Calculated properties

Crystal & Space group & Case & Method & Remark & Result & measured \\
\hline
ScPdAg & I4mm & - & DFT-HSE06 & - & heat of formation -0.69 eV atom⁻¹ & - \\
Li$_{4}$Sr$_{3}$SnGeN$_{6}$ & Cm & - & LAK & doubtful & directional harmonic mean hole mass ⟨1/m$_{h}$*⟩⁻¹ 1.467 m0 & - \\
MnCo$_{5}$P & P4/mmm & - & DFT-PBEsol & without LO-TO splitting & highest Γ-point phonon frequency 430 cm⁻¹ & - \\
TiNi$_{5}$ & Cmmm & - & DFT-HSE06 & - & atomic volume 11.1 Å3/atom & - \\
stannite Cu$_{2}$CdGeSe$_{4}$ & - & - & PBEsol+D3(BJ) & doubtful: it includes the strain energy of another functional's geometry & heat of formation -0.16 eV atom⁻¹ & - \\
Rb2CaMgAs2 & P-4m2 & - & TPSSh & - & calculated E$_{g}$ 1.85 eV & - \\
InGa$_{2}$BAs$_{4}$ & R3m & -2.4% (0001) biaxial strain & PET-MAD-S 1.6 (machine-learned potential) & without LO-TO splitting & highest Γ-point phonon frequency 623 cm⁻¹ & - \\
orthorhombic tridymite (SiO$_{2}$) & C222$_{1}$ & +1% (100) biaxial strain & DFT-PBEsol & without LO-TO splitting & highest Γ-point phonon frequency 1228 cm⁻¹ & unstrained SiO2 (P42/mnm): highest zone-centre phonon 966.2 cm⁻¹ (Raman) \\
Bi$_{2}$AsS$_{2}$ & C2/m & - & DFT-r2SCAN & - & a 10.98 angstrom; b lattice parameter 4.075 angstrom; unit cell dimension c 12.89 angstrom; theoretical density 6.961 g/cc; mean NN distance 2.558 angstrom; conventional unit cell angle β 112.8 degrees & - \\
YCoAl$_{2}$ & Cmcm & uniaxial [100] strain of +1.5%, laterally clamped & DFT-r2SCAN & - & mean NN distance 2.535 angstrom; shortest Al–X distance (X in the first shell) 2.457 angstrom; maximum first-shell bond length around aluminum 2.778 angstrom & - \\
Cd4PbSTe4 & R3m & - & BLYP+D3(BJ) & doubtful: it includes the strain energy of another functional's geometry & heat of formation -0.33 eV atom⁻¹ & - \\
WRhCu$_{2}$ & P4/mmm & - & HISS & doubtful: it relaxed to a cell whose proportions differ from the given one's by over 8%; without LO-TO splitting & highest Γ-point phonon frequency 214 cm⁻¹ & - \\